crystal & space group & system & functional & remark & result & experimental value \\
\hline
monoclinic Fe2IrRh6(001) surface & C2/m, #12 & thickness t = 6.4 Å & PBEsol & - & density of electronic states g(E) within roughly 0.2 eV on either side of the Fermi level 1.542 states/eV per atom; spin polarization near EF -6.82 %; largest single-site spin moment (m_max) 2.871 μ_B & - \\
CuSn2 & Pnma & (001) surface, 11.7 Å film & SG4 & doubtful & density of electronic states g(E) within roughly 0.2 eV on either side of the Fermi level 0.522 states/eV per atom & - \\
tetragonal CoAl3(100) surface & P42/mnm, #136 & thickness t = 6.2 Å & HSE06 & - & density of electronic states g(E) within roughly 0.2 eV on either side of the Fermi level 0.357 states/eV per atom & - \\
tetragonal Sc5Ag4In(110) surface & P4/mmm, #123 & thickness t = 4.8 Å & LDA & - & density of electronic states g(E) within roughly 0.2 eV on either side of the Fermi level 1.300 states/eV per atom & - \\
orthorhombic TaWSe4 & Pmma, #51 & 2D form, 1-layer & rVV10 & - & density of electronic states g(E) within roughly 0.2 eV on either side of the Fermi level 0.572 states/eV per atom & - \\
β-FeB & Pnma & - & LDA & - & density of electronic states g(E) within roughly 0.2 eV on either side of the Fermi level 0.807 states/eV per atom; spin polarization near EF -77.53 %; largest single-site spin moment (m_max) 1.165 μ_B & ordered moment = 1.1 μB (for Fe, 4 K, magnetisation) \\
tetragonal Ag2CuAl(110) surface & P4mm, #99 & thickness t = 6.4 Å & r²SCAN & - & density of electronic states g(E) within roughly 0.2 eV on either side of the Fermi level 0.362 states/eV per atom & - \\
trigonal barium disilicide(11-20) surface & P-3m1, #164 & thickness t = 10.1 Å & HSE06 & - & density of electronic states g(E) within roughly 0.2 eV on either side of the Fermi level 0.195 states/eV per atom & - \\
monoclinic CoCuAl & P21/m, #11 & - & vdW-DF-cx & - & density of electronic states g(E) within roughly 0.2 eV on either side of the Fermi level 0.857 states/eV per atom; spin polarization near EF -58.00 %; largest single-site spin moment (m_max) 1.352 μ_B & - \\
NbSiSb & P4/nmm & (100) surface, 5.4 Å film & LDA & - & density of electronic states g(E) within roughly 0.2 eV on either side of the Fermi level 0.887 states/eV per atom & - \\
monoclinic CaMgAuIn(110) surface & C2/m, #12 & thickness t = 4.1 Å & PBEsol & doubtful & density of electronic states g(E) within roughly 0.2 eV on either side of the Fermi level 0.712 states/eV per atom & - \\
Zr3TiAs4 & P3m1 & - & PBEsol & - & density of electronic states g(E) within roughly 0.2 eV on either side of the Fermi level 0.335 states/eV per atom; G_VRH 72.05 GPa; Young's modulus E in the Hill approximation 182.3 GPa; C11 188.1 GPa; C12 89.26 GPa; C13 99.85 GPa & - \\